We ran DFT-PBEsol on VCr2C2 in Cmcm and found that its ΔH_f is -0.28 eV per atom. When SrGeO3 in P-1 is calculated with hybrid DFT (HSE06), the ΔH_f is -2.39 eV per atom. When Pb3O4 in Pbam is calculated with DFT (r2SCAN), the ΔH_f is -1.13 eV per atom. Measurements on Pb3O4 (P42/mbc) find a formation enthalpy of -718.6 kJ/mol (298 K, Kubaschewski thermochemical tables). When Sr8InAl11O24Se2 in P-4 is calculated with hybrid DFT (HSE06), the ΔH_f is -2.99 eV per atom. When C14 W2Ni3Si is calculated with DFT (r2SCAN), the ΔH_f is -0.30 eV per atom. When U2CoGe2 in C2/m is calculated with DFT (r2SCAN), the ΔH_f is -0.36 eV per atom. When NaPd3B in P6/mmm is calculated with DFT (r2SCAN), the ΔH_f is -0.34 eV per atom. When NiCrO4 in Cmcm is calculated with DFT (r2SCAN), the ΔH_f is -1.65 eV per atom. When TaV2F in Cmcm (no spin) is calculated with DFT (r2SCAN), the ΔH_f is -0.30 eV per atom. When MgAl10O16 in R3m is calculated with DFT (r2SCAN), the ΔH_f is -3.28 eV per atom. When Nb5Mo5Si6 in Cm is calculated with DFT (r2SCAN), the ΔH_f is -0.57 eV per atom. We ran DFT (r2SCAN) on Ir2Sn3 in P6_3/mmc and found that its ΔH_f is -0.26 eV per atom. When NbSe5 in P-1 is calculated with r2SCAN+rVV10, the ΔH_f is -0.41 eV per atom. When HfMoSi in P-62m is calculated with DFT (r2SCAN), the ΔH_f is -0.66 eV per atom. When NaRh4As3 in P4/mmm is calculated with DFT (r2SCAN), the ΔH_f is -0.58 eV per atom. When ZnTi3N2 in P6_3/mmc is calculated with DFT (r2SCAN), the ΔH_f is -1.41 eV per atom.